Simulation summary

When Bi substituting for Te (site 1 of 3) in a sheet of WMoSeTe3 (1 in 18) is calculated with revTPSS, the calculated largest energy gap near the Fermi level is 1.042 eV and the calculated occupied-unoccupied gap is 0.000 eV.

We ran r2SCAN on substitutional nitrogen on the oxygen site (site 1 of 2) in strontium zinc oxide in Pna2$_1$ (1 in 16) and found that its calculated largest energy gap near the Fermi level is 1.271 eV and its calculated occupied-unoccupied gap is 1.271 eV. When SrZnO2 (Pnma) is measured, the band gap is 3.95 eV (nanostructure, optical absorption edge).

We ran LDA on substitutional gold on the silicon site (6-fold site) in BaSi$_4$O$_9$ in P$\bar{6}$c2 (1 in 8) and found that its net spin magnetization integrated over the cell is 1 Bohr magnetons and its maximum local spin moment is 0.407 Bohr magnetons.

We ran rVV10 on the (100) surface plane of CuIrBa in C2/m (21.2 Å film) and found that its density of states within about 0.2 eV of the Fermi energy is 0.399 states/eV per atom.

We ran r2SCAN on a neutral vacancy on the gallium sublattice (site 2 of 2) in Al$_3$Ga$_2$In$_2$P$_7$ in R3m (42-atom cell) (remark: doubtful: the moment doesn't fit the electron count, so bands are partly filled on this k-mesh) and found that its net spin magnetization integrated over the cell is 2.111 Bohr magnetons and its maximum local spin moment is 0.386 Bohr magnetons.

When the (110) surface plane of PdRb$_2$F$_3$Cl in Amm2 (8.9 Å film) is calculated with r2SCAN, the E$_{vac}$ − E$_{CBM}$ is 3.15 eV.

When substitutional gallium on the nickel site in NiC$_2$N$_2$S$_2$ in C2/m (1 in 4) is calculated with HISS (remark: doubtful), the calculated largest energy gap near the Fermi level is 1.607 eV. Experiment gives undoped NiC2N2S2 (C2/m) a band gap of 2.5 eV (powder, diffuse reflectance).

When the (101) surface plane of RhMo$_4$V$_5$ in P4/mmm (11.9 Å film) is calculated with MS-B86bl, the vacuum work function is 3.47 eV.

We ran MACE-MPA-0 (machine-learned potential) on Ga6As4PSb in P1 and found that its cell volume per atom is 24.2 Å3/atom.

We ran HSE06 on the (11-20) surface of ZrPdAg in P63/mmc (7.1 Å film) and found that its calculated band gap is 0.00 eV.

We ran r2SCAN on a neutral vacancy on the iridium sublattice (site 4 of 5) in ordered Hf$_{0.75}$Ti$_{0.25}$Ir$_3$ in P4/mmm (32-atom cell, from the pure elements) and found that its E$_{form}$ is 2.83 eV.

When Al$_8$GaInN$_4$P$_6$ in Cm is calculated with vdW-DF2, the cell volume per atom is 17.9 Å3/atom.